Calculated properties

formula & space group & case & functional & calculated band-gap energy [eV] & measured \\
\hline
tetragonal IrFe3Hf4 & P4/mmm & - & DFT (PBEsol) & 0.0 & - \\
rhombohedral Zn3CdO4 & R-3m & (0001) plane strained biaxially by +2% & hybrid DFT (HSE06) & 1.8 & Zn3CdO4 (alloy, P63mc): band gap = 2.46 eV (film, near-band-edge luminescence) \\
trigonal NiSrSO6 & P312 & - & GW (G0W0 from PBE) & 2.4 & - \\
monoclinic NbTaAl2O8 & Cm & (100) plane strained biaxially by -2% & HSE06@PBE & 5.8 & - \\